Computed values

[revTPSS] rock-salt RbF (space group Fm-3m) (remark: without LO-TO splitting): highest zone-center phonon = 135 cm⁻¹; vs observed: highest zone-centre phonon 156 cm⁻¹ (far-infrared reflection)
[LAK] holmium(III) phosphate (HoPO₄) (space group #141) (remark: without LO-TO splitting): highest zone-center phonon = 1054 cm⁻¹; vs observed: highest zone-centre phonon 1057 cm⁻¹ (Raman)